{"formula": "ReO3-type tungsten trioxide", "case": "uniaxial strain ∥ [110]: -3%", "xc": "vdW-DF-C09", "atomic volume [A^3/atom]": 13.7, "experimental value": "unstrained WO3 (P21/c): volume = 13.24 Å³/atom (diffraction)"}
{"formula": "WMo7", "sg": "P2/m", "case": "-2.4% biaxial strain in the (100) plane", "xc": "DFT (LDA)", "atomic volume [A^3/atom]": 14.9}
{"formula": "Nb2Ta3Ru3", "sg": "R-3m, No. 166", "case": "at 12 GPa", "xc": "BLYP", "atomic volume [A^3/atom]": 16.7}
{"formula": "Hf4Al2CN", "sg": "P-3m1", "case": "+1.5% biaxial strain in the (0001) plane", "xc": "DFT-PBEsol", "atomic volume [A^3/atom]": 16.1}
{"formula": "InGa5P6", "sg": "R3, No. 146", "xc": "GFN1-xTB (tight binding)", "atomic volume [A^3/atom]": 22.9}
{"formula": "Mn2CoPt", "sg": "P4/mmm, No. 123", "xc": "SevenNet-l3i5 (machine-learned potential)", "atomic volume [A^3/atom]": 13.7}
{"formula": "PbInNH2", "sg": "P-6m2, No. 187", "xc": "rev-vdW-DF2", "atomic volume [A^3/atom]": 18.8}
{"formula": "Zn3SeTe2", "sg": "Cmc21", "case": "+4.5% biaxial strain in the (001) plane", "xc": "SevenNet-l3i5 (machine-learned potential)", "atomic volume [A^3/atom]": 29.3}
{"formula": "ordered Si0.5Ge0.25Sn0.25", "sg": "P3m1, No. 156", "case": "+1.6% biaxial strain parallel to (11-20)", "xc": "GFN1-xTB (tight binding)", "atomic volume [A^3/atom]": 25.2}
{"formula": "TaMoIr3Co3", "sg": "Amm2", "case": "-1.5% biaxial strain in the (010) plane", "xc": "DFT-PBEsol", "atomic volume [A^3/atom]": 12.9}
{"formula": "Cd4SSeTe2", "sg": "Pm", "xc": "DFT-PBEsol", "atomic volume [A^3/atom]": 30.1}
{"formula": "zinc-blende indium phosphide", "case": "uniaxial strain ∥ [111]: -1%", "xc": "DFT-PBEsol", "atomic volume [A^3/atom]": 25.3, "experimental value": "unstrained InP (F-43m): volume = 25.27 Å³/atom (diffraction)"}
{"formula": "Pb2BiTaO6", "sg": "Amm2, No. 38", "xc": "PET-OMat-S (machine-learned potential)", "atomic volume [A^3/atom]": 17.9}
{"formula": "MnFe2Pd3", "sg": "Pmmm, No. 47", "xc": "DFT-PBEsol", "atomic volume [A^3/atom]": 13.6}
{"formula": "ordered HgSe0.75S0.25", "sg": "P-43m, No. 215", "case": "+1.2% biaxial strain parallel to (001)", "xc": "Stillinger-Weber (force field)", "atomic volume [A^3/atom]": 27.6}
{"formula": "MgHg2N2", "sg": "I4/mcm, No. 140", "xc": "PET-OMat-S (machine-learned potential)", "atomic volume [A^3/atom]": 17.7}
{"formula": "PdCr2RuP4", "sg": "P-3m1, No. 164", "case": "+1.2% biaxial strain parallel to (0001)", "xc": "MACE-MPA-0 (machine-learned potential)", "atomic volume [A^3/atom]": 13.3}
{"formula": "Cu3Au-type MnPt3", "xc": "DFT-PBEsol", "atomic volume [A^3/atom]": 14.5, "experimental value": "volume = 14.83 Å³/atom (diffraction)"}
{"formula": "Cu2CdSnO4", "sg": "P312, No. 149", "xc": "MACE-MPA-0 (machine-learned potential)", "atomic volume [A^3/atom]": 14.6}
{"formula": "ordered CrS0.5Se0.5", "sg": "P4mm, No. 99", "xc": "DFT (LDA)", "atomic volume [A^3/atom]": 16.7}
{"formula": "24R-silicon carbide", "case": "uniaxial strain ∥ [11-20]: +1.5%", "xc": "Vashishta (force field)", "atomic volume [A^3/atom]": 10.4, "experimental value": "unstrained SiC (24-layer polytype, R3m): volume = 10.37 Å³/atom (diffraction)"}
{"formula": "Sn2PbSi", "sg": "R3m", "xc": "PET-OMAD-S (machine-learned potential)", "atomic volume [A^3/atom]": 32.1}
{"formula": "Zn5HgTe6", "sg": "P3m1, No. 156", "xc": "Stillinger-Weber (force field)", "atomic volume [A^3/atom]": 29.2}
{"formula": "FeO", "sg": "Fm-3m", "xc": "DFT-r2SCAN", "atomic volume [A^3/atom]": 9.7, "experimental value": "volume = 10.12 Å³/atom (298 K, diffraction)"}
{"formula": "In6GaAs7", "sg": "R3m, No. 160", "case": "+0.5% biaxial strain parallel to (0001)", "xc": "DFT-PBE", "atomic volume [A^3/atom]": 29.0}
{"formula": "half-Heusler HfNiSi", "case": "-2.25% biaxial strain parallel to (001)", "xc": "DFT-PBEsol", "atomic volume [A^3/atom]": 15.3}
{"formula": "Ti2WNiSi4", "sg": "Pm, No. 6", "xc": "MACE-MPA-0 (machine-learned potential)", "atomic volume [A^3/atom]": 13.8}
{"formula": "tungsten", "sg": "Im-3m, No. 229", "xc": "DFT-r2SCAN", "atomic volume [A^3/atom]": 15.7, "experimental value": "volume = 15.85 Å³/atom (298 K, diffraction)"}
{"formula": "PbHfO2S", "sg": "Pmm2, No. 25", "case": "at 8 GPa", "xc": "DFT-PBEsol", "atomic volume [A^3/atom]": 16.1}
{"formula": "scandium nitride", "sg": "P63/mmc, No. 194", "xc": "vdW-DF-cx", "atomic volume [A^3/atom]": 13.3, "experimental value": "ScN (Fm-3m): volume = 11.46 Å³/atom (diffraction)"}
{"formula": "nickel monoaluminide", "sg": "C2/m, No. 12", "case": "+1% biaxial strain parallel to (010)", "xc": "PET-MAD-S 1.6 (machine-learned potential)", "atomic volume [A^3/atom]": 12.3, "experimental value": "unstrained NiAl (Pm-3m): volume = 11.96 Å³/atom (diffraction)"}
{"formula": "TiIn2Bi2As", "sg": "P-6m2, No. 187", "case": "at 1 GPa", "xc": "PET-OMat-S (machine-learned potential)", "atomic volume [A^3/atom]": 33.6}